DFT results

When TiSiAs in P4/nmm is calculated with GGA-PBEsol, the atomic volume is 15.3 Å3/atom.

Measurements on MnSe2 (Pa-3) find a volume of 22.02 Å³/atom (diffraction). We ran r2SCAN meta-GGA on pyrite-type MnSe2 in Pa-3 and found that its atomic volume is 21.9 Å3/atom.